Simulation summary

cubic Mg-Au-Ga compound MgAu2Ga (space group Fm-3m, no. 225)
functional: r²SCAN
volume: 17.0 Å³ per atom
measured: MgAu2Ga (P63/mmc): volume = 17.91 Å³/atom (297 K, diffraction)

tetragonal ordered Mg0.5Zn1.5La (space group P4/mmm, no. 123)
functional: GGA-PBEsol
volume: 22.3 Å³ per atom

V2AlC MAX phase, (10-10) biaxial strain, ε = +2.25%
functional: SevenNet-l3i5 (machine-learned potential)
volume: 12.4 Å³ per atom

orthorhombic Ta-W compound Ta7W (space group Cmmm, no. 65)
functional: GGA-PBEsol
volume: 17.4 Å³ per atom

tetragonal Ag-Cd-Al compound Ag4Cd5Al (space group P4/mmm, no. 123)
functional: MACE-MPA-0 (machine-learned potential)
volume: 19.6 Å³ per atom

RuPd3Ir2Si3 (space group Amm2)
functional: r²SCAN
volume: 14.1 Å³ per atom

orthorhombic V-Fe-Ir-Ni compound VFeIrNi (space group Pmmm, no. 47), (001) biaxial strain, ε = +0.5%
functional: MACE-MPA-0 (machine-learned potential)
volume: 12.5 Å³ per atom

trigonal HfTa2SiC4 (space group P3m1, no. 156)
functional: LAK
volume: 13.9 Å³ per atom